Computed values

- B-type dysprosium oxide: DFT (LDA) volume per atom 13.1 Å3/atom; vs experimental value: Dy2O3 (Ia-3): volume 15.01 Å³/atom (diffraction)
- Pd$_{11}$Ag$_{24}$Te (space group Cm): DFT-r2SCAN E$_{form}$ -0.07 eV/atom
- Na$_{18}$AuV$_{5}$Cl$_{36}$ (space group P2/m): DFT-HSE06 volume per atom 28.5 Å3/atom
- CuIn$_{5}$S$_{8}$ thiospinel: DFT-r2SCAN rigidity modulus 29 GPa, elastic modulus 77 GPa
- Ni$_{15}$VSi$_{8}$O$_{32}$ (space group Cm): r2SCAN+U E$_{form}$ -2.02 eV/atom
- Al$_{7}$CrO$_{12}$ (space group R$\bar{3}$): DFT-r2SCAN net magnetic moment μ 0.00 Bohr magnetons per atom
- CaRh$_{3}$As$_{2}$ (space group C2/m), (11$\bar{3}$) surface: DFT-r2SCAN work function φ 4.20 eV
- CaNiSi$_{2}$ (space group Cmcm): DFT-r2SCAN density ρ 3.86 g/cm³, atomization energy per atom 4.63 eV/atom, density of states at the Fermi energy 0.392 per eV per atom
- Pt$_{6}$Zn$_{2}$InSi$_{8}$ (space group P$\bar{6}$m2): a learned potential, on a structure that the potential relaxed and DFT didn't MLIP-relaxed volume (no DFT relaxation) 16.30 Å3/atom, formation energy from a machine-learning potential on its own relaxed structure without DFT relaxation -0.437 eV/atom, ΔE$_{MLIP}$ vs. competing phases (MLIP-relaxed, not DFT-relaxed) 58 meV per atom
- Ag$_{7}$Ga$_{6}$Te$_{13}$ (space group C222$_{1}$): DFT-r2SCAN volume per atom 30.7 Å3/atom
- WCo$_{3}$Ge$_{4}$ (space group R3): DFT-r2SCAN (remark: the magnetic order is undecided) net magnetic moment μ 0.37 Bohr magnetons per atom
- GaTaO4 (space group I41md), start: r²SCAN: G0W0 from r2SCAN minimum direct G0W0 band gap (r2SCAN starting point) 4.45 eV, direct QP gap minus fundamental QP gap (G_0W_0 from r2SCAN) 0.00 eV
- Fe$_{2}$CoAu (space group P4/nmm): DFT-r2SCAN volume per atom 13.2 Å3/atom
- Mg4Ta6GeC8 (space group P2/m), interstitial He: DFT-r2SCAN E$_{bind}$ (single He interstitial) -0.46 eV, relaxation volume Ω$_{rel}$ of an interstitial helium atom 2.9 Å^3, change in total cell magnetisation on addition of one helium atom 0.00 Bohr magnetons
- PdIn (space group P6/mmm): DFT-r2SCAN bulk modulus B$_{0}$ 110 GPa
- Sc$_{3}$SiSe$_{2}$ (space group C2/c): r2SCAN+rVV10 E$_{form}$ -1.57 eV/atom